DFT results

When AlB2-type TaB2 is calculated with sX-LDA, the DOS near EF (about ±0.4 eV) is 0.296 states/eV per atom.
We ran BEEF-vdW on Ca4BiS2Br in #139 and found that its θD from elastic constants is 285.1 K.
We ran HSE06+D3 on MgMn2O8 in P-3m1 (remark: doubtful: it relaxed to a cell whose proportions differ from the given one's by over 8%) and found that its theoretical minimum direct energy gap is 3.055 eV.
When Na2Li2SnO4 in #12 is calculated with PBEsol, the lowest zone-center optical phonon frequency (negative if imaginary) is 150.2 cm-1, the mean electronic dielectric constant ε∞ is 3.214 and the directionally averaged long-wavelength refractive index is 1.793.
When WGa2 in #166 is calculated with r2SCAN, the enthalpy of formation is 0.56 eV atom⁻¹.
We ran PET-OMat-S (machine-learned potential) on NaYS2 in #141 and found that its volume per atom is 22.5 A^3/atom. Measurements on NaYS2 (R-3m) find a volume of 22.49 Å³/atom (302 K, diffraction).
We ran SevenNet-0 (machine-learned potential) on CoNiGe2Si2 in #166 and found that its VRH shear modulus G is 20.46 GPa, its isotropic Young's modulus in the Voigt–Reuss–Hill (VRH) scheme is 58.38 GPa, its second-order elastic constant C11 is 164.2 GPa, its second-order elastic constant C12 is 119.8 GPa, its second-order elastic constant C13 is 118.8 GPa and its second-order elastic constant C33 is 154.8 GPa.
We ran LAK on In3GaAs4 in #160 (remark: doubtful: it includes the strain energy of another functional's geometry) and found that its enthalpy of formation is -0.43 eV atom⁻¹.
When HfZrN in Pmn21 is calculated with SOGGA, the volume per atom is 15.3 A^3/atom.
When Cd3Sn2Te5 in #12 is calculated with r2SCAN, the lowest zone-center optical phonon frequency (negative if imaginary) is 30.46 cm-1.
When PdInNiSn2 in #156 is calculated with HSE06, the lowest zone-center optical phonon frequency (negative if imaginary) is 57.61 cm-1.
We ran MACE-MPA-0 (machine-learned potential) on Ti5Ga in #65 and found that its lowest zone-center optical phonon frequency (negative if imaginary) is 125.5 cm-1.
When NiCu in #221 is calculated with AM05, the volume per atom is 10.8 A^3/atom.
We ran PBEsol on Hf2NbCN in #160 (remark: without LO-TO splitting) and found that its highest-frequency Γ mode without LO–TO splitting is 598 cm-1.
When Pt5Zn3 in #166 is calculated with PET-MAD-S 1.6 (machine-learned potential), the lowest zone-center optical phonon frequency (negative if imaginary) is 26.02 cm-1.
We ran GAM on RbKLi2Se2 in P4mm and found that its bulk modulus K is 21 GPa.
We ran SG4 on MoNi3 in Pmmm (remark: without LO-TO splitting) and found that its highest-frequency Γ mode without LO–TO splitting is 272 cm-1.
We ran r2SCAN on Ag2HgSiSe4 in #121 (shear strain of +6.75% between the [110] and [001] directions) and found that its theoretical minimum direct energy gap is 0.398 eV.
We ran PET-MAD-S 1.6 (machine-learned potential) on LaAuCdSb2 in #156 and found that its VRH shear modulus G is 23.28 GPa, its isotropic Young's modulus in the Voigt–Reuss–Hill (VRH) scheme is 60.43 GPa, its second-order elastic constant C11 is 102.0 GPa, its second-order elastic constant C12 is 40.21 GPa, its second-order elastic constant C13 is 28.43 GPa and its second-order elastic constant C33 is 65.36 GPa.
When NaLiCdO2 in C2/m (+2.25% biaxial strain in the (001) plane, other dimensions held) is calculated with EV93, the theoretical minimum direct energy gap is 1.441 eV.
When KHg2AlS4 in #23 is calculated with r2SCAN+D3(BJ)+SOC, the enthalpy of formation is -0.93 eV atom⁻¹.
When TiCuAl in P63/mmc is calculated with PBEsol (remark: without LO-TO splitting), the highest-frequency Γ mode without LO–TO splitting is 360 cm-1.
When Cd6S5Te in P3m1 is calculated with r2SCAN, the theoretical density is 4.953 g/cm^3, the mean nearest-neighbour distance is 2.569 angstrom, the lattice parameter a is 4.240 angstrom, the unit-cell parameter c is 20.72 angstrom and the avg. NN distance at the Cd site (4 neighbors) is 2.598 angstrom.
When kesterite CdAg2SnS4 is calculated with r2SCAN, the me* is 0.13 m0.